Computed values

With PBEsol, we obtain for Tl2SnSeTe (P2_1/m) an optical reflectivity at a wavelength of 589 nm of 55.03 %, a n at 589 nm of 4.567, a k at 589 nm of 3.103, a n at 193 nm of 0.927 and a k at 193 nm of 1.870. With PBEsol, we obtain for SrFe2Se4 (I4/m) (+2.4% biaxial strain in the (001) plane) a theoretical bandgap of 0.00 eV. Calculations on nickel germanide (Ni7Ge) (P-6m2) with HSE06 (remark: doubtful: the run may have ended in a false, metastable or unconverged electronic or spin state) yield a lowest zone-center optical phonon frequency (negative if imaginary) of -431.4 cm⁻¹. In the lab, SiC (R3m) shows a volume of 10.37 Å³/atom (24-layer polytype, diffraction). With r2SCAN, we obtain for 24R-SiC (R3m) an atomic volume of 10.3 Å³/atom.